[LDA] orthorhombic boron nitride (Fmm2, No. 42): calculated smallest direct gap = 4.416 eV [measured: BN (hexagonal (layered), P63/mmc): smallest direct gap 6.42 eV (film, 300 K, photocurrent excitation spectroscopy)]
[PET-OMat-S (machine-learned potential)] Mn3C (Pnma): volume = 9.2 Å³/atom
[LDA] CdHg2Zn5Se8 (Pm): calculated band gap = 0.26 eV
[LDA (VWN)] SrMgCl4 (R-3m) (remark: doubtful): hole mass (harmonic mean over directions) = 1.480 m_e
[PET-OMat-S+D3(BJ) (machine-learned potential)] trigonal TiSnS3Se (P3m1, No. 156): shear modulus (Hill average) = 23.83 GPa, Young's modulus (Hill average) = 59.46 GPa, elastic constant C11 = 126.3 GPa, elastic constant C12 = 38.69 GPa, elastic constant C13 = 14.13 GPa, elastic constant C33 = 37.21 GPa
[r²SCAN] AgTl4MnF9 (Pmc21): largest spin moment on one atom = 2.830 μB
[PBE] Sr2HfRuO6 (P4/mbm): formation energy = -2.60 eV/atom
[PBEsol] cubic rubidium chloride (Pm-3m, No. 221), -1% (110) biaxial strain: volume = 29.0 Å³/atom [measured: unstrained RbCl (Fm-3m): volume 35.60 Å³/atom (diffraction)]
[PBE] sinoite (disilicon dinitride oxide), uniaxial ε_[100] = +2%, ε⊥ = 0 (remark: doubtful): energy relative to the unstrained cell = 4.512 meV/atom
[PBE] monoclinic SiGe (P2/c, No. 13), +1.5% (001) biaxial strain: lattice constant a = 2.814 Å, lattice constant b = 7.227 Å, lattice constant c = 3.765 Å, density = 4.715 g/cm³, mean distance to the nearest neighbour = 2.544 Å, shortest distance from Si to its first shell of neighbours = 2.477 Å
[PBE] reidite (zirconium silicate) (I41/a, No. 88): lattice constant a = 4.772 Å, lattice constant c = 10.62 Å, density = 5.035 g/cm³, mean distance to the nearest neighbour = 1.748 Å, shortest distance from O to its first shell of neighbours = 1.666 Å, longest distance from O to its first shell of neighbours = 1.666 Å [measured: a = 4.712 Å (scheelite), density 5.16 g/cm³ (reidite, scheelite type)]
[PBE] trigonal SnHf3O8 (P3m1, No. 156), -0.8% (0001) biaxial strain: calculated band gap = 4.11 eV
[PET-MAD-S 1.6 (machine-learned potential)] orthorhombic calcium chloride (Pnnm, No. 58): formation energy = -2.74 eV/atom [measured: formation enthalpy -795.4 kJ/mol (quoted from a thermochemical compilation)]
[rSCAN] rhombohedral TaVCN (R3m, No. 160): density of states within about 0.2 eV of the Fermi level = 0.406 states/eV per atom, mean Fermi velocity = 4.816 10⁵ m/s
[SevenNet-l3i5 (machine-learned potential)] cubic AuNi2Sn (Fm-3m, No. 225): lowest optical phonon at the zone centre (negative if imaginary) = 102.0 cm⁻¹
[PET-OMAD-S (machine-learned potential)] trigonal Cd2ZnTe3 (P3m1, No. 156): shear modulus (Hill average) = 16.79 GPa, Young's modulus (Hill average) = 44.52 GPa, elastic constant C11 = 67.50 GPa, elastic constant C12 = 30.58 GPa, elastic constant C13 = 27.99 GPa, elastic constant C33 = 76.13 GPa
[r²SCAN+rVV10] monoclinic PbCdSe2 (Cm, No. 8), constrained to the PbCdS2 lattice: hole mass (harmonic mean over directions) = 0.673 m_e
[AM05] orthorhombic In2AlGaP3As (Amm2, No. 38): formation energy = -0.30 eV/atom
[r²SCAN] B2 TiZn (Pm-3m, No. 221) (remark: doubtful: it includes the strain energy of another functional's geometry): formation energy = -0.23 eV/atom
[vdW-DF2] monoclinic CdMnTe2 (Cm, No. 8), [100]–[010] shear strain: +0.75%: largest spin moment on one atom = 4.428 μB, energy relative to the unstrained cell = 0.082 meV/atom, shear stress = 0.094 GPa
[PET-OMAD-S (machine-learned potential)] orthorhombic VMo4 (Fmmm, No. 69): shear modulus (Hill average) = 85.47 GPa, Young's modulus (Hill average) = 229.5 GPa
[r²SCAN] orthorhombic BaCa2Ti3O9 (Cmmm, No. 65) (remark: doubtful): hole mass (harmonic mean over directions) = 1.178 m_e
[LDA] tetragonal NiCu2Li (P4/mmm, No. 123) (remark: without LO-TO splitting): highest zone-center phonon = 472 cm-1
[MACE-MPA-0 (machine-learned potential)] orthorhombic BaSnHf2O6 (Pmm2, No. 25), -0.8% (001) biaxial strain: energy relative to the unstrained cell = 1.617 meV/atom, mean in-plane stress, positive in tension = -2.186 GPa
[PBE+U] La2PbSnO6 (R-3) (remark: without LO-TO splitting): highest zone-center phonon = 565 cm-1
[PBE+D3(BJ)] hexagonal InGaSSe (P-6m2, No. 187): calculated smallest direct gap = 0.597 eV
[PBE] monoclinic TaNbN2 (C2, No. 5), -2.4% axial strain in the [100] direction: volume = 10.8 Å³/atom
[PBE] orthorhombic CoAgSi2 (Pmn21, No. 31), constrained to the CoAgGe2 lattice: mean distance to the nearest neighbour = 2.404 Å, mean distance from the Si site to its first shell of neighbours = 2.299 Å
[PET-OMAD-S (machine-learned potential)] tetragonal Sn5C2Ge3 (I-4m2, No. 119): formation energy = 0.48 eV/atom
[HSE06@PBE] cubic calcium fluoride: calculated band gap = 9.54 eV [measured: band gap 11.92 eV]
[r²SCAN] trigonal SnPb2SeTe2 (P-3m1, No. 164), +1.2% axial strain in the [11-20] direction: energy relative to the unstrained cell = 0.761 meV/atom, uniaxial stress, positive in tension = 0.642 GPa
[PBE] GeAs2S2Te2 (I-4m2) (remark: doubtful: it includes the strain energy of another functional's geometry): formation energy = 0.11 eV/atom